Li7Pb2 (P-3m1): theory against experiment

### Volume
| source | value | notes |
|---|---|---|
| PBE | 18.67 Å³/atom | calculated |
| r²SCAN | 18.46 Å³/atom | calculated |
| measured | 18.66 Å³/atom | diffraction |